crystal  symmetry  theory  remark  mean atomic volume [Å3/atom]  lab value
tetragonal MnO  P4₂/mmc  DFT (PBEsol)  not the ground state  10.8  MnO (Fm-3m): volume 10.98 Å³/atom (diffraction)
orthorhombic La₂AgAu₃Si₄  C222  r2SCAN meta-GGA  -  19.6  -
orthorhombic Sc₂CoNi₅B₄  Cmmm  r2SCAN+rVV10  -  10.2  -
tetragonal Mg₂ZnCdO₄  I-4  DFT (PBEsol)  -  12.8  -
In4GaP3As2  Imm2  PET-OMat-S (machine-learned potential)  -  26.5  -
Al5P2As3  I-4m2  DFT (PBEsol)  -  21.9  -
Cd3HgSb4P4  R3m  r2SCAN meta-GGA  -  23.7  -
monoclinic SrMgAg₂AlIn  C2/m  r2SCAN meta-GGA  -  23.7  -
BaYLiAg  I4/mmm  DFT (PBEsol)  -  28.1  -
Ga2AlAs3  P31m  DFT-LDA  -  22.2  -
monoclinic Ti₁₀PbSi  C2/m  HSE06 hybrid DFT  -  17.1  -
orthorhombic Ta₂NbTiS₈  Pmm2  r2SCAN+rVV10  -  19.8  -